DFT results

## NaVS₂ (space group No. 12), (001) plane strained biaxially by +4.5%, remaining dimensions unchanged
r2SCAN results
total magnetic moment per atom: 0.00 μ_B/atom

## ordered Sn₀.₃₇₅Si₀.₁₂₅Ge₀.₅ (space group No. 38)
PBEsol results
density of states within about 0.2 eV of the Fermi energy: 0.091 states/eV per atom

## Sb₂Te₃ (space group No. 62)
PBE+D3(BJ) results
average electron effective mass: 0.20 m₀

## RuAl (space group P-6m2)
PBE results
softest optical mode frequency at q = 0 (negative if unstable): 226.1 1/cm

## TaNb₂Sb₃ (space group No. 8)
PBE results
bulk modulus B: 130 GPa

## ordered InSe₀.₆₂₅S₀.₃₇₅ (space group No. 156)
MACE-MPA-0+D3(BJ) (machine-learned potential) results
remark: without LO-TO splitting
ω_max(Γ): 286 1/cm

## SnHfNb₂S₈ (space group No. 156)
r²SCAN+D3(BJ)-ATM results
formation enthalpy: -1.21 eV/atom

## In₃GaAl₃P₇ (space group No. 160)
GFN1-xTB (tight binding) results
softest optical mode frequency at q = 0 (negative if unstable): 31.91 1/cm

## rock-salt RbI (space group Fm-3m), at 4.5 GPa
PBE0@PBE results
theoretical band gap: 6.07 eV
measured: RbI (rocksalt, Fm-3m) at ambient pressure: band gap = 6.1 eV

## ThMn₂ (space group No. 194), spin polarization neglected
r2SCAN results
remark: doubtful: it includes the strain energy of another functional's geometry
ΔE vs. FM start: 518.3 meV per Mn atom

## PdCoOS (space group No. 160), -1.2% [0001] uniaxial strain
AM05 results
elastic strain energy: 2.029 meV atom⁻¹
uniaxial stress (+ tensile, − compressive): -4.603 GPa

## ordered Ge₂.₅Si₀.₅N₄ (space group No. 6), +0.5% [010] uniaxial strain
PBEsol results
average electron effective mass: 0.29 m₀

## Pb₄MgSe₃Te₂ (space group No. 160)
GFN1-xTB (tight binding) results
bulk modulus B: 72 GPa

## MnFePd (space group I4mm), on the lattice of MnFeNi
vdW-DF-cx results
density of states within about 0.4 eV of the Fermi energy: 1.181 states/eV per atom
maximum local spin moment: 1.214 Bohr magnetons

## Sn3Ge2C9 (space group R3m), at 0.5 GPa
rev-vdW-DF2 results
cell volume per atom: 11.9 Å3/atom

## Mg₄YMn (space group No. 63)
PBE results
a-axis lattice constant: 3.427 Å
b: 17.65 Å
length of lattice vector c: 9.124 Å

## fluorite-type SiO2 (space group Fm-3m)
MACE-MPA-0+D3(BJ) (machine-learned potential) results
cell volume per atom: 7.8 Å3/atom
measured: SiO2 (P3221): volume = 12.56 Å³/atom (298 K, diffraction)

## CrO₃ (space group No. 40)
optB88-vdW results
remark: doubtful
average electron effective mass: 6.17 m₀

## CdSnHg2Se4 (space group Pmmm), -4.5% biaxial strain in the (001) plane, other dimensions held
MACE-MPA-0 (machine-learned potential) results
elastic strain energy: 41.99 meV atom⁻¹
mean in-plane stress σ∥ (positive = tensile): -6.811 GPa

## AgAsSe₂ (space group No. 166)
PET-MAD-S 1.6 (machine-learned potential) results
cell volume per atom: 21.5 Å3/atom
measured: volume = 22.54 Å³/atom (diffraction)

## Pb2CGe (space group R3m)
PBEsol results
density of states within about 0.2 eV of the Fermi energy: 0.254 states/eV per atom
⟨vF⟩: 5.690 10⁵ m/s

## MnP-type FeAs (space group Pnma), +3% biaxial strain in the (001) plane
SCAN results
theoretical band gap: 0.00 eV
measured: unstrained FeAs (Pnma): band gap = 0 eV (metallic, no gap)

## TiTaNbAl9 (space group Fmm2)
SevenNet-0 (machine-learned potential) results
bulk modulus B: 119 GPa

## KNaHI (space group No. 99)
PBE results
stiffness matrix element C33: 23.95 GPa
stiffness matrix element C44: 1.05 GPa
isotropic Poisson ratio (VRH): 0.348

## MnB₂ (space group No. 191)
BLYP results
remark: not the ground state
density of states within about 0.2 eV of the Fermi energy: 0.370 states/eV per atom
⟨vF⟩: 4.286 10⁵ m/s
spin polarisation of the electronic states near the Fermi level: 4.79 %
maximum local spin moment: 1.884 Bohr magnetons
measured: ordered moment = 2.6 μB (powder, for Mn, neutron diffraction)

## η-AuSn₄ (space group No. 68), under biaxial strain of -0.8% in the (010) plane
PET-OMAD-S (machine-learned potential) results
cell volume per atom: 24.6 Å3/atom
measured: unstrained AuSn4 (Aea2): volume = 24.84 Å³/atom (diffraction)

## SnSeTe (space group No. 186)
LAK results
density of states within about 0.2 eV of the Fermi energy: 0.502 states/eV per atom

## CdSnSbCl (space group Amm2)
AM05 results
formation enthalpy: -0.25 eV/atom

## C54 TiGe₂, +0.75% [010] uniaxial strain
PBEsol results
longest Ge bond length in the first coordination shell: 2.892 Å
average strain perpendicular to the loading direction: -0.064 %

## Pb₂ZrNbO₆ (space group No. 123), P = 12 GPa
PBEsol results
cell volume per atom: 12.9 Å3/atom

## Mg₄PBr₅ (space group No. 189), keeping the Mg₄PCl₅ lattice
PBE results
nearest-neighbor distance averaged over all atoms: 2.504 Å
mean distance d_avg of the 3 nearest atoms from the Br site: 2.589 Å

## ordered In₀.₇₅Ga₀.₂₅N (space group No. 215)
PET-OMat-S (machine-learned potential) results
formation enthalpy: -0.07 eV/atom